DFT results

compound & symmetry & case & method & remark & result & experiment \\
\hline
ordered GaSe$_{0.25}$S$_{0.75}$ & Cm & 2D sheet, 2-layer stack & r2SCAN+D3(BJ) & doubtful & conduction band minimum below the vacuum level 3.74 eV & - \\
ordered Mg$_{0.8}$Zn$_{0.2}$O & R$\bar{3}$m & substitutional Li impurity at the Zn site (LiZn), substituted fraction x = 1/4 & PBEsol & - & substitution energy 0.32 eV & - \\
rock-salt lithium chloride & - & - & r2SCAN & - & volume per atom 16.8 Å³ per atom & volume = 17.00 Å³/atom (diffraction) \\
Li2TeO3 & C2/c & sheet, 2 layers & PBE+D3 & - & ionization potential (IP) 5.40 eV & - \\
SnGeSi$_4$O$_{12}$ & C2 & - & PBE+D3 & - & conduction-band effective mass 0.66 mₑ & - \\
Ge$_3$C & P3m1 & neutral Ge monovacancy (VGe) (site 2 of 6), periodic cell with 32 atoms & PBEsol & - & mean outward relaxation of the nearest neighbours around the defect -0.450 Å; maximum change in position of a host atom 0.625 Å & - \\
breithauptite (nickel antimonide) & - & (11$\bar{2}$0) facet, slab thickness = 5.9 Å & r2SCAN+rVV10 & - & vacuum work function 4.68 eV & - \\
ordered InP$_{0.5}$As$_{0.5}$ & P1 & neutral In monovacancy (VIn) (site 3 of 6), 24-atom supercell, referenced to the pure elements & rev-vdW-DF2 & doubtful: it includes the strain energy of another functional's geometry & ΔE$_f$ 2.84 eV & - \\
manganese antimonide (MnSb) & - & film, in (10$\bar{1}$0) orientation,, approximately 10 Å thick, with Bi on the outermost Sb sites & LDA & - & vacuum work function 4.42 eV & - \\
tantalum pentoxide (Ta$_2$O$_5$) & Cmmm & (0 1 0) facet, slab thickness = 13.1 Å & PBE0@PBE & - & ionization potential (IP) 7.24 eV & - \\
wurtzite SiGe & P63mc & - & HSEsol & - & calculated energy gap 0.95 eV & Si0.5Ge0.5 (alloy, amorphous): optical gap = 1.43 eV (film, hydrogenated a-Si,Ge:H, about 50 at.% Ge, magnetron sputtered, Tauc plot) \\
cubic antiperovskite Ca$_3$PbO & - & - & HSE06 & - & calculated energy gap 0.35 eV & - \\